Simulation summary

Li$_4$VCr$_3$O$_8$ (#5) | PBE+U | unit cell dimension a: 10.32 Å | unit-cell edge length b: 5.914 Å | lattice constant c: 5.132 Å | conventional unit cell angle β: 109.2 °
Sc$_2$Ni$_2$SnS (#160) | DFT-PBEsol | unit cell dimension a: 4.161 Å | lattice constant c: 20.20 Å | mass per unit volume: 5.890 g/cm^3 | average nearest-neighbor distance ⟨d$_{NN}$⟩: 2.441 Å | shortest bond length from S to its first coordination sphere: 2.332 Å | longest S–neighbour distance in the first coordination sphere: 2.969 Å
PtPb$_4$ (#125), at a pressure of 3 GPa | DFT-PBEsol | unit cell dimension a: 6.640 Å | lattice constant c: 5.751 Å | mass per unit volume: 13.41 g/cm^3 | average nearest-neighbor distance ⟨d$_{NN}$⟩: 2.869 Å | shortest bond length from Pb to its first coordination sphere: 2.869 Å | longest Pb–neighbour distance in the first coordination sphere: 3.692 Å [observed: PtPb4 (D1d, P4/nbm) at ambient pressure: a = 6.65, c = 5.97 Å]
SbCo$_2$GaO$_6$ (#146) | PBE+U | unit cell dimension a: 5.220 Å | lattice constant c: 13.80 Å
Ta$_2$NbVO$_{10}$ (#6), uniaxially strained by +2% along [100] | DFT (r2SCAN) | unit cell dimension a: 4.001 Å | unit-cell edge length b: 3.774 Å | lattice constant c: 12.63 Å | mass per unit volume: 5.796 g/cm^3 | average nearest-neighbor distance ⟨d$_{NN}$⟩: 1.825 Å | shortest bond length from V to its first coordination sphere: 1.598 Å
In$_3$Al$_3$P$_2$Sb$_4$ (#156), at a pressure of 2 GPa | DFT (r2SCAN) | unit cell dimension a: 4.304 Å | lattice constant c: 21.03 Å | mass per unit volume: 4.796 g/cm^3 | average nearest-neighbor distance ⟨d$_{NN}$⟩: 2.548 Å | shortest bond length from Sb to its first coordination sphere: 2.638 Å | longest Sb–neighbour distance in the first coordination sphere: 2.803 Å
Sc$_2$AlN$_3$ (#164), uniaxially strained by -1.6% along [0001] | DFT-PBEsol | unit cell dimension a: 3.087 Å | lattice constant c: 7.365 Å | mass per unit volume: 4.341 g/cm^3 | average nearest-neighbor distance ⟨d$_{NN}$⟩: 2.148 Å | shortest bond length from Al to its first coordination sphere: 2.098 Å | longest Al–neighbour distance in the first coordination sphere: 2.098 Å
CaSc$_2$NbO$_6$ (#155), at a pressure of 6 GPa | DFT-PBE | unit cell dimension a: 5.590 Å | lattice constant c: 13.41 Å | mass per unit volume: 4.375 g/cm^3 | average nearest-neighbor distance ⟨d$_{NN}$⟩: 1.991 Å | shortest bond length from O to its first coordination sphere: 1.928 Å | longest O–neighbour distance in the first coordination sphere: 2.201 Å
rock-salt BaO | DFT-PBE | unit cell dimension a: 5.615 Å | mass per unit volume: 5.754 g/cm^3 | average nearest-neighbor distance ⟨d$_{NN}$⟩: 2.807 Å [observed: a = 5.52 Å (sodium chloride structure, 298 K), density 5.992 g/cm³ (rock salt, 298 K, X-ray density)]
wurtzite InAs (P63mc) | DFT-PBE | unit cell dimension a: 4.368 Å | lattice constant c: 7.176 Å | mass per unit volume: 5.314 g/cm^3 | average nearest-neighbor distance ⟨d$_{NN}$⟩: 2.678 Å [observed: a = 4.274 Å (wurtzite); InAs (F-43m): density 5.68 g/cm³ (300 K)]
α-Zr, uniaxially strained by +2% along [11-20] | DFT-PBE | unit cell dimension a: 3.232 Å | lattice constant c: 5.142 Å | mass per unit volume: 6.427 g/cm^3 | average nearest-neighbor distance ⟨d$_{NN}$⟩: 3.179 Å | shortest bond length from Zr to its first coordination sphere: 3.179 Å | longest Zr–neighbour distance in the first coordination sphere: 3.298 Å [observed: unstrained Zr (P63/mmc): a = 3.232, c = 5.147 Å; unstrained Zr (hcp, P63/mmc): density 6.51 g/cm³ (293 K)]
chalcopyrite CuGaSe2 (I-42d) | DFT-PBE | unit cell dimension a: 5.665 Å | lattice constant c: 11.25 Å | mass per unit volume: 5.359 g/cm^3 | average nearest-neighbor distance ⟨d$_{NN}$⟩: 2.437 Å [observed: a = 5.618 Å, density 5.56 g/cm³ (chalcopyrite)]
LuLaRu$_6$Si$_4$ (#191), (0001) biaxial strain, ε = -1% | DFT (r2SCAN) | unit cell dimension a: 5.518 Å | lattice constant c: 7.290 Å | mass per unit volume: 8.921 g/cm^3 | average nearest-neighbor distance ⟨d$_{NN}$⟩: 2.539 Å | shortest bond length from Si to its first coordination sphere: 2.403 Å | longest Si–neighbour distance in the first coordination sphere: 2.438 Å
BaCdBiF (P4/nmm) | DFT-PBE | unit cell dimension a: 4.709 Å | lattice constant c: 9.976 Å | mass per unit volume: 7.171 g/cm^3 | average nearest-neighbor distance ⟨d$_{NN}$⟩: 2.878 Å | shortest bond length from Cd to its first coordination sphere: 3.036 Å | longest Cd–neighbour distance in the first coordination sphere: 3.330 Å
Ge2BiSbTe5 (R3m) | rev-vdW-DF2 | unit cell dimension a: 4.260 Å | lattice constant c: 53.77 Å | mass per unit volume: 6.566 g/cm^3 | average nearest-neighbor distance ⟨d$_{NN}$⟩: 2.967 Å
Ga2PSb (P3m1), +1% biaxial strain in the (0001) plane | DFT-PBE | unit cell dimension a: 4.173 Å | lattice constant c: 6.812 Å | mass per unit volume: 4.723 g/cm^3 | average nearest-neighbor distance ⟨d$_{NN}$⟩: 2.480 Å | shortest bond length from P to its first coordination sphere: 2.397 Å | longest P–neighbour distance in the first coordination sphere: 2.510 Å